Simulation summary

## β-cristobalite-type GeO2 (I-42d)
HSE06 results
theoretical smallest valence-to-conduction band gap at the same k-point: 6.030 eV
experiment: GeO2 (rutile, P42/mnm): band gap = 4.68 eV

## ZrSn2S3Se3 (P3m1, #156), +1% biaxial strain in the (0001) plane, other dimensions held
r2SCAN+D3(BJ) results
theoretical smallest valence-to-conduction band gap at the same k-point: 1.259 eV

## Bi2TeO6 (Ccce)
DD-RSH-CAM+SOC results
theoretical smallest valence-to-conduction band gap at the same k-point: 3.585 eV

## In2AlGaTe6 (P1, #1)
PBEsol+D3(BJ) results
theoretical smallest valence-to-conduction band gap at the same k-point: 0.738 eV

## SrCa2SSe2 (Immm, #71), -3.6% biaxial strain in the (001) plane, other dimensions held
DD-RSH-CAM+SOC results
theoretical smallest valence-to-conduction band gap at the same k-point: 3.956 eV

## AuReO4 (I-4, #82)
HSE06 results
theoretical smallest valence-to-conduction band gap at the same k-point: 2.480 eV

## wurtzite GaP (P63mc), +1.5% biaxial strain in the (11-20) plane, other dimensions held
HSE06 results
theoretical smallest valence-to-conduction band gap at the same k-point: 2.128 eV
experiment: GaP (P63mc): band gap = 2.19 eV (nanostructure, film, 10 K, photoluminescence excitation)

## Sb3AsNb4O16 (P1, #1)
r2SCAN50+SOC results
remark: doubtful: the cell isn't fully relaxed
theoretical smallest valence-to-conduction band gap at the same k-point: 6.348 eV

## Cu2CdSiS2Se2 (Fmm2, #42), at 1 GPa
DSH results
theoretical smallest valence-to-conduction band gap at the same k-point: 2.406 eV

## CaF2 (Pnnm)
HSE06 results
theoretical smallest valence-to-conduction band gap at the same k-point: 8.912 eV
experiment: CaF2 (Fm-3m): smallest direct gap = 12.1 eV (far-UV reflectance)

## ThNBr (P4/nmm), -1.5% biaxial strain in the (001) plane, other dimensions held
r2SCAN results
theoretical smallest valence-to-conduction band gap at the same k-point: 3.117 eV

## SrAl2Te4 (Cccm, #66)
r2SCAN results
theoretical smallest valence-to-conduction band gap at the same k-point: 2.044 eV